Calculated properties

| compound | symmetry | method | volume [Å³/atom] | experimental value |
|---|---|---|---|---|
| K₂NiAs₂ | Cmcm | r²SCAN | 27.5 | volume = 26.32 Å³/atom (diffraction) |
| MgNiTi3SnO10 | P2/m | HSE06 | 11.7 | - |
| CdSnN₂ (cadmium tin nitride) | Pna2₁ | HSE06 | 15.5 | - |
| CsCa8Ga9Ta2WSi6O42 | C2 | r2SCANh | 12.6 | - |
| HgMo₇Si₁₄N₂₈ | P-6m2 | r²SCAN | 10.8 | - |
| TlBiS₂ (thallium bismuth sulfide) | C2/m | r²SCAN | 27.3 | TlBiS2 (R-3m): volume = 26.59 Å³/atom (295 K, diffraction) |
| A15 Ti3Ir | Pm-3n | r²SCAN | 15.7 | volume = 15.71 Å³/atom (diffraction) |
| Fe₂O₃ (ferric oxide) | Pbca | r2SCAN+U | 10.0 | Fe2O3 (R-3c): volume = 10.06 Å³/atom (diffraction) |